Computed values

Formula; Space group; Case; Method; Bulk modulus [GPa]; lab value
Ti2WAl2Ga; C2/m; -; GGA-PBEsol; 147; -
ordered PdAl₀.₅Ga₀.₅; P4/mmm, No. 123; superlattice, 2/2 stacking; HSE; 156; -
Hf₂TaNbCr₈; P4̄m2, No. 115; superlattice, 1/1 stacking; MACE-MPA-0 (machine-learned potential); 203; -
Hf4PdCu; Cmmm; -; MACE-MPA-0 (machine-learned potential); 131; -
marcasite-type RuN₂; -; -; HSE; 320; bulk modulus = 330 GPa (equation of state)
MgAsP; I2₁2₁2₁, No. 24; superlattice, 1/1 stacking; MACE-MPA-0 (machine-learned potential); 46; -
SrO; P63/mmc; -; WC; 95; SrO (rocksalt, Fm-3m): bulk modulus = 88 GPa (adiabatic)
CrWB₈; P2/m, No. 10; superlattice, 1/1 stacking; PET-OMat-S (machine-learned potential); 266; -
Pd₂B; Pnnm, No. 58; -; MACE-MPA-0 (machine-learned potential); 186; -
TiCoB₃; Cmcm, No. 63; -; PET-OMat-S (machine-learned potential); 263; -
InBiSe2; R-3m; -; N12; 36; -
VMnCr; Cmme, No. 67; superlattice, 2/2 stacking; PET-OMat-S (machine-learned potential); 204; -
TaCoNiAl; P3m1, No. 156; superlattice, 3/3 stacking; r²SCAN; 207; -
Mg3Cd3Se2Te4; Cm; -; PET-OMat-S (machine-learned potential); 37; -
Ti₂TaMoCu₂; P4mm, No. 99; superlattice, 1/1 stacking; SevenNet-l3i5 (machine-learned potential); 166; -
PtGaSi; P4/nmm; -; SevenNet-l3i5 (machine-learned potential); 111; -